Calculated properties

crystal, space group, system, theory, remark, result, experimental value
Ba2Mn2Bi2O, P63/mmc, "Ga substituting for Mn, 8.33% Ga", DFT-PBEsol, not the ground state, lattice constant a 4.737 Å; lattice constant c 19.82 Å; mean distance from the doped site to its nearest neighbour 1.987 Å; change in volume per atom -0.078 %, -
Mn1 P1 S3, -, sheet, DFT-PBE, -, lattice constant a 6.086 Å; height between the outermost atoms 3.249 Å, -
Cs1 H4 Rb3, Pm-3m, "Ba replacing Cs, 1 out of 4", DFT-PBEsol, -, lattice constant a 5.985 Å; mean distance from the doped site to its 6 nearest neighbours 2.718 Å; change in volume per atom -2.120 %, -
Al1 Ga6 In1 N8, P-42m, "C replacing N (next to 3 Ga and 1 In), with 12.5% carbon", DFT-PBEsol, -, lattice constant a 4.527 Å; lattice constant c 9.250 Å; mean distance from the doped site to its 4 nearest neighbours 2.021 Å; change in volume per atom 1.182 %, -
Zr2Fe, I4/mcm, -, DFT-PBEsol, -, lattice constant a 6.177 Å; lattice constant c 5.649 Å, "a = 6.369, c = 5.591 Å (powder X-ray diffraction)"
Ga4AlAs5, Cm, -, DFT-PBE, -, lattice constant a 13.51 Å; lattice constant b 4.077 Å; lattice constant c 9.978 Å; density 4.726 g/cm³; mean distance to the nearest neighbour 2.491 Å; β of the conventional cell 119.5 °, -
Ga2 In1 P2 Sb1, I-4m2, -, DFT-PBEsol, -, lattice constant a 4.104 Å; lattice constant c 17.46 Å, -
Bi4TeSe, P-3m1, -, DFT-PBEsol, -, lattice constant a 4.253 Å; lattice constant c 24.27 Å, -
Li2MgSi, P-43m, -, DFT-PBEsol, -, lattice constant a 6.336 Å, -
D019 Fe3Ge, P63/mmc, -, DFT-PBEsol, -, lattice constant a 5.077 Å; lattice constant c 4.160 Å; density 8.589 g/cm³; mean distance to the nearest neighbour 2.493 Å; shortest distance between two atoms 2.478 Å, "a = 5.175, c = 4.226 Å"
N1 Sc1, Fm-3m, -, DFT (LDA), -, lattice constant a 4.436 Å, a = 4.505 Å (NaCl type)
CaCH2O3Cl, C2/m, -, DFT-PBEsol, -, lattice constant a 9.774 Å; lattice constant b 7.256 Å; lattice constant c 6.921 Å; density 2.471 g/cm³; mean distance to the nearest neighbour 1.412 Å; β of the conventional cell 131.1 °, "b = 7.38 Å (single crystal, 297 K, single-crystal X-ray diffraction, on the paper's own axes)"
WAs, I41md, -, DFT (LDA), -, lattice constant a 3.327 Å; lattice constant c 11.40 Å; density 13.62 g/cm³; mean distance to the nearest neighbour 2.532 Å; shortest distance between two atoms 2.532 Å, -
Al2 Ga1 In1 Sb4, R3m, -, DFT-PBEsol, -, lattice constant a 4.414 Å; lattice constant c 43.26 Å; density 4.952 g/cm³; mean distance to the nearest neighbour 2.678 Å; shortest distance between two atoms 2.655 Å, -
Ta2O5, Cmmm, "N substituting for O (site 1 of 3), 1 in 20", DFT-PBE, -, lattice constant a 3.868 Å; lattice constant b 13.15 Å; lattice constant c 3.889 Å; mean distance from the doped site to its 2 nearest neighbours 1.997 Å; change in volume per atom 0.148 %, -
Al6 Pt2 Ti1, C2/m, "Pb replacing Al (4-fold site), 1 out of 24", DFT-PBE, -, lattice constant a 5.862 Å; lattice constant b 5.873 Å; lattice constant c 10.35 Å; mean distance from the doped site to its 4 nearest neighbours 2.723 Å; change in volume per atom 1.975 %, -